{"compound": "ScNi2In", "space_group": "P63/mmc", "method": "r2SCAN", "mean Bader basin volume (Sc) [Å³]": 10.9, "mean Bader basin volume (Ni) [Å³]": 15.7, "mean Bader basin volume (In) [Å³]": 19.9}
{"compound": "Tl2O", "space_group": "R-3m", "method": "r2SCAN+rVV10", "energy above hull [meV/atom]": 0.0, "cohesive energy [eV/atom]": 3.20, "density [g/cm³]": 10.4, "formation energy with spin-orbit coupling [eV/atom]": -0.602, "measured": "cohesive energy = 2.69 eV per atom (heats of formation), density = 10.36 g/cm³ (rhombohedral), formation enthalpy = -167 kJ/mol (298 K, Kubaschewski thermochemical tables)"}
{"compound": "tetragonal La5P4O", "space_group": "I4", "method": "r2SCAN+rVV10", "interband ε2 (0.5 eV)": 11, "interband ε2 (0.75 eV)": 3.5, "interband ε2 (1 eV)": 1.4, "interband ε2 (1.25 eV)": 1.1, "interband ε2 (1.5 eV)": 3.3, "interband ε2 (2 eV)": 6.7}
{"compound": "rhombohedral calcium platinum oxide (Ca4PtO6)", "space_group": "R-3c", "method": "r2SCAN", "mean electron effective mass [electron masses]": 2.90}